Q: What does PBE give for a CrBe(101) slab (P4/mmm, no. 123) (no spin)?
A: The electron work function is 4.98 eV.

Task: estimate the r2SCAN energies of spin-polarised determinants result for the NV⁻ colour centre in diamond with strain components (+0.2%, +2%, 0%).
Answer: E<sub>singlet</sub> − E<sub>triplet</sub> 0.27 eV

As measured, Pd2Si (P-62m) has a volume of 13.94 Å³/atom (diffraction).
Q: What does r²SCAN give for Pd2Si (P-62m)?
A: The atomic volume is 14.1 Å3/atom.

Task: estimate the r²SCAN result for BaIr<sub>2</sub>As<sub>2</sub> (I4/mmm, no. 139).
Answer: net spin moment 0.00 μB/atom